Simulation summary

hexagonal CrH (P6₃/mmc, #194) by optB86b-vdW => lattice parameter a 2.659 angstrom, c-axis length 4.322 angstrom; vs measured: a = 2.719, c = 4.433 Å (powder, 8 K, neutron diffraction)
LiSrBO₃ (P2₁/c, #14) by vdW-DF3-opt2 => lattice parameter a 6.439 angstrom, unit-cell edge length b 6.711 angstrom, c-axis length 7.661 angstrom, interaxial angle β 122.36 deg; vs measured: a = 6.476, b = 6.684 Å (diffraction, on the paper's own axes)
Zn₂Mo₃O₈ (P6₃mc, #186) by DFT-PBE => lattice parameter a 5.809 angstrom, c-axis length 10.069 angstrom; vs measured: a = 5.775, c = 9.915 Å (hexagonal)
ErFeO₃ (Pnma, #62) by B3LYP => lattice parameter a 5.604 angstrom, unit-cell edge length b 7.662 angstrom, c-axis length 5.276 angstrom; vs measured: a = 5.252, b = 5.576, c = 7.579 Å (orthorhombic distorted perovskite, Pbnm setting, diffraction, on the paper's own axes)
Eu₂O₂(SO₄) (C2/c, #15) by vdW-DF3-opt2 => lattice parameter a 13.643 angstrom, unit-cell edge length b 4.216 angstrom, c-axis length 8.170 angstrom, interaxial angle β 107.78 deg
UB₄ (P4/mbm, #127) by r2SCAN+D3 => lattice parameter a 7.065 angstrom, c-axis length 3.990 angstrom; vs measured: a = 7.075, c = 3.979 Å (UB4 type, X-ray diffraction)
rutile-type RuO₂ by DFT-PBE => lattice parameter a 4.522 angstrom; vs measured: a = 4.49, c = 3.106 Å
Sr(N₃)₂ (Fddd, #70) by r2SCAN0 => lattice parameter a 6.077 angstrom, unit-cell edge length b 11.537 angstrom, c-axis length 11.797 angstrom; vs measured: a = 6.12, b = 11.546, c = 11.826 Å (single crystal, single-crystal X-ray diffraction, on the paper's own axes)
molybdite (MoO₃) by DFT-PBE (remark: it relaxed far from the starting structure) => lattice parameter a 16.741 angstrom, unit-cell edge length b 3.684 angstrom; vs measured: a = 13.867, b = 3.695, c = 3.957 Å (orthorhombic alpha-MoO3, powder, the setting, XRD Rietveld refinement, on the paper's own axes)
Ca₂CuO₃ (Immm, #71) by DFT-PBEsol => lattice parameter a 3.233 angstrom, unit-cell edge length b 3.776 angstrom, c-axis length 12.005 angstrom; vs measured: a = 3.259, b = 3.779, c = 12.239 Å (diffraction, on the paper's own axes)
BiO(IO₃) (Pca2₁, #29) by vdW-DF2 => lattice parameter a 5.849 angstrom, unit-cell edge length b 11.397 angstrom, c-axis length 5.916 angstrom; vs measured: a = 5.658, b = 11.039, c = 5.748 Å (296 K, diffraction, on the paper's own axes)
ZrSnS₃ (Pnma, #62) by DFT (LDA) => lattice parameter a 9.065 angstrom, unit-cell edge length b 3.663 angstrom, c-axis length 13.399 angstrom; vs measured: a = 9.188, b = 3.717, c = 13.839 Å (295 K, diffraction, on the paper's own axes)
LiSrAlF₆ (LiSAF) by DFT (LDA) => lattice parameter a 4.968 angstrom, c-axis length 10.109 angstrom; vs measured: a = 5.084, c = 10.21 Å (LiCaAlF6 type)
MgNb₂O₆ (Pbcn, #60) by revPBE => lattice parameter a 14.431 angstrom, unit-cell edge length b 5.847 angstrom, c-axis length 5.095 angstrom; vs measured: a = 14.188, b = 5.7, c = 5.033 Å (diffraction, on the paper's own axes)
rock salt SrO by revPBE => lattice parameter a 5.240 angstrom; vs measured: a = 5.144 Å (rock-salt)
Er2CdS4 (Fd-3m) by r2SCAN+D3 => lattice parameter a 11.105 angstrom; vs measured: a = 11.135 Å (spinel)